- AgRh5Se8 in F-43m: HSE06 average DOS within approximately ±0.4 eV of the Fermi level 0.418 states/eV per atom
- YbZnSn, (112̄0)-oriented film, ≈9 Å thick, Sn → In substitution at the outermost Sn sites: PBEsol average nearest-neighbor distance 2.809 Å, z_max − z_min of the atomic positions 7.374 Å, nearest-neighbour separation between a substitutional atom and the host film 2.728 Å
- hexagonal Sc₂PBi(112̄0) surface in #194, 5.7 Å thick film: HSE06 calculated band gap 0.35 eV
- CsNaZnS₂, (001)-oriented film, thickness: approx. 8 Å, indexing: ordered cell: HSE06 calculated band gap 3.07 eV
- tetragonal BaNb₄O₆ in #123, Pb atom occupying a Nb lattice site (5-fold site), site fraction 1/16: vdW-DF3-opt1 (remark: doubtful: it includes the strain energy of another functional's geometry) substitutional energy 5.12 eV
- thortveitite-type lutetium disilicate, Be atom occupying a Si lattice site, site fraction 1/6: HSE06 calculated largest energy gap near the Fermi level 3.871 eV, calculated energy gap between occupied and unoccupied states 2.114 eV, total spin moment per cell 2 Bohr magnetons, maximum site-projected spin moment 0.692 Bohr magnetons; vs measured: undoped Lu2Si2O7 (C2/m): optical gap 7.15 eV (10 K, exciton peak in synchrotron VUV luminescence excitation)
- monoclinic ordered ZnS₀.₂₅Te₀.₇₅ in #8: HSE06 energy at which optical absorption first reaches 10 per micrometre 3.402 eV, reflectivity at 589 nm 24.60 %, n at 589 nm 2.963, extinction coefficient k at 589 nm 0.117, n at 193 nm 1.948, extinction coefficient k at 193 nm 2.800
- cubic Rh₂CuGe in #225: OFR2 average DOS within approximately ±0.4 eV of the Fermi level 0.445 states/eV per atom
- monoclinic MgCu₂SiS₂Se₂ in #5, P atom occupying a S lattice site, site fraction 1/8: PBEsol substitutional energy 1.54 eV
- tetragonal Hf₂AlGe₄ in #115, Zn atom occupying an Al lattice site, 25% Zn substitution: HSE06 average DOS within approximately ±0.4 eV of the Fermi level 0.245 states/eV per atom
- orthorhombic AgAl₃(010) surface in #59, 4.0 Å thick film: r2SCAN surface energy σ 1.16 J/m^2
- monoclinic AuO(001) surface in #15, 10.2 Å thick film: HSE06 (remark: doubtful: it includes the strain energy of another functional's geometry) surface energy σ 1.28 J/m^2